Relaxed structures from a DFT study of Si on O's site in HfZrO4 (Cmmm)

They can include metastable forms and reference structures, such as a clean host or a free molecule. Learned potentials proposed many of the starting structures, and made any amorphous part.

A periodic cell (Hf12O47SiZr12, charge -2), relaxed in r2SCAN with forces of up to 0.29 eV/Å left:
72
Lattice="6.855 -6.8707 0 -6.855 -6.8707 0 0 0 -9.7154" pbc="T T T"
Hf -3.421 -10.305 -9.713
Hf 0.016 -7.101 -9.714
O 2.044 -6.876 -9.697
O 1.34 -3.474 -9.699
Si -4.959 -5.742 -9.496
Zr 0.122 -10.543 -8.184
O -3.39 -8.967 -8.101
O 3.398 -9.001 -8.12
Zr 3.429 -6.892 -8.066
O -0.044 -5.637 -8.122
O 3.429 -4.764 -8.088
Zr -0.068 -3.542 -8.104
O -0.029 -1.382 -8.131
O -0.044 -8.276 -8.029
Zr -3.209 -6.859 -8.016
O -0.517 -12.503 -7.948
O -2.892 -4.703 -7.938
O 1.414 -10.425 -6.524
Hf -3.37 -10.294 -6.486
O -1.302 -10.293 -6.477
O -4.775 -6.876 -6.461
Hf 0.015 -6.93 -6.474
O 2.071 -6.853 -6.487
O 1.388 -3.47 -6.543
Hf -3.333 -3.402 -6.479
Hf 0.01 -0.069 -6.502
O 4.724 -7.029 -6.422
O -1.257 -3.309 -6.392
O -2.038 -6.875 -6.297
O -0.038 -12.453 -4.878
Zr 0.046 -10.338 -4.913
O -3.482 -8.975 -4.858
O 3.393 -8.954 -4.863
O 0.077 -8.23 -4.853
O 0.034 -5.55 -4.87
O -3.397 -4.731 -4.86
O 3.45 -4.742 -4.855
Zr 0.132 -3.441 -4.865
O 0.055 -1.342 -4.851
Zr 3.408 -6.852 -4.849
Zr -3.507 -6.824 -4.817
O -1.324 -10.257 -3.302
O 4.711 -6.959 -3.251
O -2.101 -6.866 -3.28
Hf -0.064 -6.87 -3.255
Hf -3.361 -3.375 -3.255
O -1.264 -3.362 -3.302
O 1.392 -10.401 -3.226
Hf -3.39 -10.258 -3.22
O 2.032 -6.862 -3.247
Hf 6.81 -6.888 -3.248
O -4.823 -6.805 -3.192
O 1.393 -3.463 -3.193
O -3.041 -4.701 -1.774
O -0.354 -12.444 -1.745
Zr 0.008 -10.386 -1.662
O -0.089 -8.23 -1.716
O -3.443 -8.954 -1.597
O 3.423 -8.981 -1.622
Zr 3.323 -6.891 -1.641
Zr -3.425 -6.765 -1.581
O -0.004 -5.609 -1.591
O 3.433 -4.748 -1.629
Zr -0.023 -3.52 -1.619
O 0.013 -1.358 -1.619
O 1.314 -9.843 -0.11
O -1.329 -10.35 -0.01
O -2.055 -6.999 -0.012
Hf 6.624 -6.997 -0.028
O 4.636 -6.875 -0.029
Hf -3.478 -3.571 -0.008
O -1.34 -3.387 -0.029

A periodic cell (Hf12O47SiZr12), relaxed in r2SCAN with forces of up to 0.39 eV/Å left:
72
Lattice="6.855 -6.8707 0 -6.855 -6.8707 0 0 0 -9.7154" pbc="T T T"
O -1.38 -10.37 -9.696
O 2.081 -6.907 -9.7
Si -4.809 -5.799 -9.105
O 0.47 -12.408 -8.233
O 3.473 -9.034 -8.16
O -0.066 -1.331 -8.158
Zr -0.052 -10.218 -8.093
O -3.38 -9.099 -8.084
Zr 3.478 -6.941 -8.106
O -0.015 -5.569 -8.103
O 3.372 -4.816 -8.094
Zr -0.037 -3.47 -8.122
O -0.147 -8.164 -8.035
O -3.703 -4.851 -7.971
Zr -2.978 -7.161 -7.948
O -1.363 -10.408 -6.494
Hf 3.398 -10.282 -6.505
O 1.306 -10.213 -6.496
O -4.672 -7.014 -6.47
Hf -6.698 -6.936 -6.513
O 2.134 -6.885 -6.491
O 4.859 -6.815 -6.53
O -1.371 -3.494 -6.501
O 1.324 -3.459 -6.515
Hf 0.095 -6.807 -6.416
Hf 3.394 -3.538 -6.445
O -1.962 -6.731 -6.244
O 0.038 -12.435 -4.929
Zr -0.001 -10.311 -4.866
O -3.437 -8.988 -4.887
O 3.439 -8.942 -4.934
O 0.013 -8.209 -4.875
Zr 3.493 -6.84 -4.87
O -3.501 -4.717 -4.87
Zr -0.001 -3.449 -4.876
O 0.027 -1.327 -4.925
O 0.07 -5.54 -4.8
O 3.409 -4.757 -4.806
Zr -3.448 -6.816 -4.739
Hf -0.002 -13.725 -3.309
O -1.371 -10.265 -3.264
Hf 3.409 -10.224 -3.294
O 2.075 -6.915 -3.29
O -1.34 -3.358 -3.303
O 1.318 -10.332 -3.23
Hf -3.459 -10.184 -3.209
O -2.107 -6.917 -3.177
Hf -0.082 -6.941 -3.234
O 4.76 -6.922 -3.242
O -4.834 -6.821 -3.205
O 1.322 -3.426 -3.246
O -3.196 -4.711 -1.846
O -0.173 -12.439 -1.697
Zr 3.329 -6.878 -1.667
O 3.39 -4.76 -1.663
Zr -0.052 -3.524 -1.662
O -0.005 -1.384 -1.699
Zr -0.07 -10.353 -1.631
O 3.386 -8.982 -1.617
O 0.02 -8.228 -1.62
O 0.028 -5.589 -1.629
O -3.501 -8.97 -1.545
Zr -3.603 -6.709 -1.383
Hf -0.141 -0.179 -0.163
Hf -3.479 -3.578 -0.111
O 1.291 -10.206 -0.006
O -1.997 -6.985 -0.014
Hf 0.038 -6.905 -0.023
O 4.732 -6.781 -0.036
O -1.385 -3.521 -0.011
O 1.298 -3.452 -0.022
Hf 3.374 -3.515 -0.027

A periodic cell (Hf12O47SiZr12, charge +2), relaxed in r2SCAN with forces of up to 0.34 eV/Å left:
72
Lattice="6.855 -6.8707 0 -6.855 -6.8707 0 0 0 -9.7154" pbc="T T T"
O 1.413 -10.657 -9.673
O -1.338 -10.333 -9.702
O 2.082 -6.902 -9.711
Si -4.999 -5.495 -9.144
O 0.372 -12.434 -8.185
O -3.639 -4.787 -8.24
O -3.389 -9.05 -8.087
O 3.42 -8.978 -8.088
O -0.049 -8.19 -8.068
Zr 3.437 -6.852 -8.086
O -0.021 -5.573 -8.103
O 3.404 -4.775 -8.107
Zr 0.03 -3.472 -8.095
O -0.012 -1.348 -8.142
Zr -0.098 -10.215 -8.047
Zr -3.074 -7.074 -8.002
O -1.362 -10.386 -6.485
O 1.322 -10.294 -6.505
Hf 3.394 -10.305 -6.467
Hf -6.743 -6.96 -6.487
O -4.694 -6.943 -6.491
O 2.12 -6.859 -6.472
O 4.841 -6.829 -6.531
O -1.384 -3.51 -6.526
O 1.325 -3.469 -6.468
Hf 0.073 -6.826 -6.42
Hf 3.388 -3.511 -6.44
O -1.994 -6.75 -6.303
O 0.016 -12.449 -4.912
Zr 0.016 -10.339 -4.857
O -3.421 -8.99 -4.889
O 3.432 -9.008 -4.891
O 0.006 -8.226 -4.873
Zr 3.5 -6.88 -4.872
O -3.466 -4.745 -4.865
Zr -0.068 -3.478 -4.864
O -0.008 -1.357 -4.904
Zr -3.453 -6.862 -4.809
O 0.03 -5.566 -4.8
O 3.439 -4.768 -4.821
O -1.36 -10.267 -3.256
Hf -3.449 -10.24 -3.251
O 2.068 -6.892 -3.296
Hf 6.845 -6.869 -3.295
Hf -3.446 -3.465 -3.253
O 1.336 -3.441 -3.287
O 1.329 -10.364 -3.227
Hf -0.043 -6.957 -3.231
O -2.116 -6.873 -3.153
O 4.756 -6.929 -3.24
O -4.817 -6.815 -3.246
O -1.358 -3.446 -3.217
O -0.233 -12.444 -1.71
Zr -0.072 -10.395 -1.662
O 3.381 -8.941 -1.672
Zr 3.333 -6.803 -1.684
Zr 0.065 -3.516 -1.663
O 0.11 -1.368 -1.672
O -3.519 -8.954 -1.579
O 0.047 -8.258 -1.584
Zr -3.517 -6.824 -1.558
O 0.045 -5.589 -1.628
O -3.392 -4.708 -1.554
O 3.415 -4.73 -1.65
Hf 3.568 -10.099 -0.067
Hf -0.153 -0.164 -0.133
O -2.052 -6.914 -0.02
Hf 0.024 -6.885 -0.022
O 4.728 -6.874 -0.035
O 1.353 -3.477 0.001
Hf 3.416 -3.457 -0.015
O -1.307 -3.394 -0.025

A periodic cell (Hf12O47SiZr12, charge +2), relaxed in r2SCAN with forces of up to 0.24 eV/Å left:
72
Lattice="6.855 -6.8707 0 -6.855 -6.8707 0 0 0 -9.7154" pbc="T T T"
O -1.381 -10.393 -9.712
O 1.292 -10.16 -9.691
O 2.038 -6.907 -9.698
O -2.1 -6.837 -9.712
Si -4.804 -5.647 -9.057
O 0.477 -12.416 -8.334
Zr -0.091 -10.166 -8.096
O -3.377 -9.116 -8.087
O 3.454 -9.039 -8.148
O -0.236 -8.133 -8.053
Zr 3.399 -6.944 -8.078
O -0.021 -5.559 -8.091
O -3.589 -4.91 -8.07
O 3.379 -4.834 -8.114
Zr -0.027 -3.461 -8.12
O -0.051 -1.315 -8.125
Zr -3.021 -7.19 -7.912
O -1.36 -10.43 -6.485
O 1.314 -10.273 -6.536
Hf 3.408 -10.297 -6.497
O -4.688 -6.986 -6.492
Hf -6.74 -6.946 -6.462
O 2.118 -6.896 -6.466
O 4.851 -6.811 -6.544
O -1.37 -3.496 -6.502
O 1.33 -3.459 -6.51
Hf 0.079 -6.804 -6.409
Hf 3.393 -3.57 -6.446
O -1.987 -6.794 -6.236
O 3.451 -8.965 -4.959
O 0.06 -12.447 -4.889
Zr 0.015 -10.318 -4.866
O -3.436 -9.005 -4.896
O 0.011 -8.218 -4.877
Zr 3.531 -6.863 -4.87
O -3.5 -4.746 -4.879
Zr 0.005 -3.454 -4.872
O 0.039 -1.313 -4.894
Zr -3.492 -6.847 -4.799
O 0.036 -5.546 -4.799
O 3.413 -4.783 -4.808
Hf -0.007 -13.721 -3.256
O -1.354 -10.313 -3.253
Hf 3.427 -10.248 -3.309
O 2.068 -6.931 -3.316
O -1.331 -3.33 -3.301
O 1.331 -10.328 -3.226
Hf -3.448 -10.223 -3.23
O -4.797 -6.862 -3.164
O -2.113 -6.916 -3.19
Hf -0.035 -6.946 -3.246
O 4.773 -6.902 -3.209
O 1.333 -3.425 -3.245
O -3.162 -4.706 -1.825
Zr 3.274 -6.868 -1.682
O 3.385 -4.774 -1.661
Zr -0.04 -3.5 -1.661
O -0.015 -12.465 -1.583
Zr -0.045 -10.327 -1.624
O -3.46 -8.959 -1.566
O 3.368 -8.97 -1.649
O -0.034 -8.208 -1.599
Zr -3.424 -6.775 -1.588
O 0.01 -5.58 -1.645
O 0.031 -1.354 -1.64
Hf 6.59 -7.044 -0.092
Hf -3.462 -3.472 -0.13
O 4.684 -6.872 -0.041
Hf 0.001 -6.849 -0.023
O -1.373 -3.456 -0.013
O 1.309 -3.458 -0.022
Hf 3.374 -3.527 -0.033

A periodic cell (Hf12O47SiZr12, charge -1, atomic moments summing to 0.7 μB), relaxed in r2SCAN with forces of up to 0.13 eV/Å left:
72
Lattice="6.855 -6.8707 0 -6.855 -6.8707 0 0 0 -9.7154" pbc="T T T"
O 2.047 -6.869 -9.701
Hf -3.475 -3.657 -9.71
O 1.3 -3.417 -9.691
Hf 3.374 -3.431 -9.71
Si -5.041 -5.982 -9.275
O 0.239 -12.448 -8.293
Zr -0.056 -10.269 -8.104
O -3.34 -9 -8.068
O 3.39 -9.001 -8.13
Zr 3.401 -6.909 -8.087
O -0.041 -5.588 -8.099
O 3.395 -4.764 -8.095
Zr -0.12 -3.505 -8.097
O -0.135 -1.371 -8.125
O -0.03 -8.206 -8.05
Zr -3.12 -6.905 -8.02
O -2.966 -4.692 -7.94
O -1.334 -10.364 -6.473
O 1.362 -10.35 -6.53
Hf 3.467 -10.263 -6.469
Hf -6.75 -6.93 -6.533
O 2.103 -6.866 -6.466
O 4.814 -6.826 -6.529
O 1.343 -3.453 -6.541
Hf 3.416 -3.441 -6.471
O -4.735 -6.908 -6.399
Hf 0.046 -6.848 -6.429
O -1.3 -3.338 -6.389
O -1.972 -6.852 -6.244
O -0.025 -12.433 -4.935
Zr 0.061 -10.326 -4.874
O -3.466 -8.981 -4.856
O 3.446 -8.931 -4.867
O 0.064 -8.233 -4.866
Zr 3.483 -6.829 -4.868
Zr 0.075 -3.436 -4.86
O 0.031 -1.314 -4.913
Zr -3.438 -6.82 -4.784
O 0.055 -5.547 -4.824
O -3.438 -4.712 -4.846
O 3.429 -4.741 -4.842
Hf -0.021 -13.711 -3.318
O -1.336 -10.283 -3.281
O 2.062 -6.881 -3.293
O -1.303 -3.401 -3.285
O 1.352 -10.382 -3.218
Hf -3.416 -10.247 -3.218
Hf 3.464 -10.233 -3.235
O -2.083 -6.917 -3.196
Hf -0.07 -6.936 -3.238
O 4.736 -6.912 -3.232
O -4.842 -6.796 -3.226
O 1.37 -3.452 -3.223
O -3.188 -4.724 -1.756
O -0.002 -1.408 -1.77
O -0.258 -12.466 -1.688
Zr 3.289 -6.89 -1.657
Zr -0.05 -10.396 -1.634
O -3.482 -8.97 -1.596
O 3.383 -8.99 -1.582
O 0.033 -8.249 -1.64
O 0.043 -5.607 -1.623
O 3.391 -4.748 -1.62
Zr -0.008 -3.553 -1.647
Zr -3.569 -6.791 -1.502
Hf -0.286 -0.317 -0.174
O -2.005 -6.942 -0.072
O -1.353 -3.398 -0.065
O -1.374 -10.31 0
O 1.303 -10.234 -0.004
Hf -0.001 -6.964 -0.014
O 4.643 -6.806 -0.024

A periodic cell (Hf12O47SiZr12, charge -1, atomic moments summing to 0.6 μB), relaxed in r2SCAN with forces of up to 0.37 eV/Å left:
72
Lattice="6.855 -6.8707 0 -6.855 -6.8707 0 0 0 -9.7154" pbc="T T T"
O -0.024 -8.083 -8.151
O 0 -12.351 -8.124
Zr -0.05 -10.164 -8.114
O 3.431 -8.999 -8.092
Zr -3.22 -6.898 -8.065
Zr 3.382 -6.883 -8.075
O -3.43 -4.789 -8.122
O 3.413 -4.775 -8.109
Zr 0.023 -3.324 -8.117
O -3.095 -9.035 -7.964
O -0.142 -5.475 -7.955
O -0.313 -1.265 -7.991
O -4.771 -6.893 -6.557
Hf 0 -13.689 -6.504
Hf -3.375 -10.354 -6.476
O 1.373 -10.258 -6.537
Hf -0.008 -6.866 -6.466
O 2.062 -6.89 -6.484
O 4.739 -6.788 -6.466
Hf -3.403 -3.468 -6.49
O -1.329 -3.441 -6.459
O 1.38 -3.353 -6.528
O -1.287 -10.36 -6.43
O -2.074 -6.91 -6.362
O 0.065 -12.389 -4.871
Zr 0.099 -10.299 -4.867
O -3.444 -9.018 -4.864
O 3.44 -9.008 -4.867
O 0.031 -8.196 -4.865
Zr -3.557 -6.934 -4.867
Zr 3.431 -6.892 -4.87
O 0.065 -5.51 -4.869
O -3.489 -4.784 -4.867
O 3.403 -4.798 -4.866
Zr 0.035 -3.403 -4.865
O 0.018 -1.276 -4.871
O -2.075 -6.904 -3.371
Hf -3.375 -10.356 -3.254
O -1.287 -10.356 -3.3
Hf -0.006 -6.859 -3.268
O 2.062 -6.889 -3.252
O 4.737 -6.781 -3.276
O -1.327 -3.439 -3.272
Hf -0.003 -13.689 -3.241
O 1.374 -10.257 -3.197
O -4.773 -6.893 -3.18
Hf -3.4 -3.466 -3.245
O 1.381 -3.351 -3.204
O -3.11 -9.03 -1.766
O -0.138 -5.47 -1.778
O -0.34 -1.257 -1.755
Zr -3.222 -6.894 -1.671
Zr 3.385 -6.883 -1.662
O 0.001 -12.348 -1.619
Zr -0.046 -10.161 -1.619
O 3.431 -8.998 -1.642
O -0.025 -8.08 -1.585
O -3.431 -4.787 -1.612
O 3.415 -4.774 -1.621
Zr 0.029 -3.311 -1.61
O -1.37 -10.332 -0.011
O 1.33 -10.254 -0.009
Hf 3.413 -10.304 -0.009
Si -4.978 -8.043 -0.013
O 2.063 -6.889 -0.011
O 4.648 -6.901 -0.009
O -2.009 -6.702 -0.01
Hf 6.614 -6.689 -0.018
Hf 0.086 -6.48 -0.011
O 1.221 -4.139 -0.006
O -1.355 -3.388 -0.009
Hf 3.352 -3.403 -0.005
